First-principles data

Formula, Space group, Case, Theory, Remark, Result, observed
NbW2RuC4, "Cmm2, No. 35", -, DFT-PBEsol, -, minimum optical phonon frequency ω_min at the Γ point (imaginary modes negative) 182.9 1/cm; electron-phonon coupling strength λ 0.230; average distance an electron travels between collisions at 300 K 9.724 nm, -
FeC2N2S2, "C2/m, No. 12", under uniaxial strain of +1.5% in the [100] direction, rVV10, not the ground state, minimum optical phonon frequency ω_min at the Γ point (imaginary modes negative) 120.7 1/cm, -
In2AlGaSe4, I-42m, on the lattice of In2AlGaTe4, DFT-PBEsol, -, minimum optical phonon frequency ω_min at the Γ point (imaginary modes negative) -41.23 1/cm, -
ordered Ga0.4Al0.6As, "Cm, No. 8", under uniaxial strain of -2.4% in the [100] direction, SevenNet-0 (machine-learned potential), -, minimum optical phonon frequency ω_min at the Γ point (imaginary modes negative) 74.38 1/cm, -
SnPbS2, Pm, -, rVV10, "doubtful: the cells may differ in a second way, such as a distortion that only some of them made, so their differences needn't come from the stated change", minimum optical phonon frequency ω_min at the Γ point (imaginary modes negative) 36.17 1/cm; directionally averaged lattice thermal conductivity κ_L at 300 K 1.320 W/(m·K); Tr(κ_L)/3 at 300 K with zero isotopic mass variance 1.324 W/(m·K), "SnPbS2 (alloy, Pnma): thermal conductivity = 0.4 W/(m K) (95% dense, 295 K, laser flash)"
KAlSiO4, I-4, -, DFT-r2SCAN, -, minimum optical phonon frequency ω_min at the Γ point (imaginary modes negative) 76.19 1/cm, -
SrSiO3, P212121, on the lattice of BaSiO3, DFT-PBEsol, -, minimum optical phonon frequency ω_min at the Γ point (imaginary modes negative) 50.78 1/cm; direction-averaged optical dielectric constant 2.768; mean long-wavelength refractive index 1.664, "unstrained SrSiO3 (monoclinic): refractive index = 1.637 (at 589 nm, larger of two listed indices)"
TaRhNiCu, "I-4m2, No. 119", -, DFT-r2SCAN, -, minimum optical phonon frequency ω_min at the Γ point (imaginary modes negative) 146.6 1/cm, -
aluminium antimonide, "P63/mmc, No. 194", -, PET-OMat-S (machine-learned potential), doubtful: it relaxed to a cell whose proportions differ from the given one's by over 8%, minimum optical phonon frequency ω_min at the Γ point (imaginary modes negative) 86.60 1/cm, -
ordered GaP0.8Sb0.2, "Imm2, No. 44", +0.5% isotropic strain within the (100) plane, PET-MAD-S 1.6 (machine-learned potential), -, minimum optical phonon frequency ω_min at the Γ point (imaginary modes negative) 63.38 1/cm, -
In3Al3NP5, P3m1, at 1.5 GPa, N12, -, minimum optical phonon frequency ω_min at the Γ point (imaginary modes negative) 38.74 1/cm, -
Ge3Si2C, "P3m1, No. 156", -, DFT-HSE06, -, minimum optical phonon frequency ω_min at the Γ point (imaginary modes negative) 75.90 1/cm, -